Computed values

HSE06 hybrid DFT gives KSiBO<sub>4</sub> (#5) a calculated band gap of 6.66 eV. GW (G0W0 from r2SCAN) predicts that ErAgP<sub>2</sub>Se<sub>6</sub> (#163) (remark: 4f levels left out) has a calculated band gap of 2.77 eV. HSE06 hybrid DFT gives TlCaF<sub>3</sub> (#129) a calculated band gap of 4.61 eV. Experiment gives ZrO2 (P21/c) a band gap of 5.5 eV. GW (G0W0 from r2SCAN) predicts that orthorhombic-II zirconium dioxide (start: r²SCAN) has a calculated band gap of 4.65 eV. HSE06 hybrid DFT predicts that Hg2O (P21/c) has a calculated band gap of 0.87 eV. Experiment gives RbLaTa2O7 (P4/mmm) a band gap of 3.88 eV (powder, diffuse reflectance). HSE06 hybrid DFT gives Dion–Jacobson rubidium lanthanum tantalate a calculated band gap of 3.85 eV. r2SCANh gives CsNa<sub>3</sub>TiS<sub>4</sub> (#215) a calculated band gap of 3.69 eV. HSE06 hybrid DFT gives Rb<sub>3</sub>Mg<sub>2</sub>HgBi<sub>3</sub> (#67) a calculated band gap of 0.75 eV. HSE06 hybrid DFT predicts that LaCrOSe<sub>2</sub> (#62) has a calculated band gap of 1.31 eV. r2SCAN+U+rVV10 predicts that VO (Amm2) has a calculated band gap of 1.68 eV. an optimally tuned hybrid with spin-orbit coupling gives Rb<sub>2</sub>TeS<sub>2</sub> (#44) a calculated band gap of 2.41 eV. HSE06 hybrid DFT predicts that NiPdO3 (R-3) has a calculated band gap of 2.61 eV.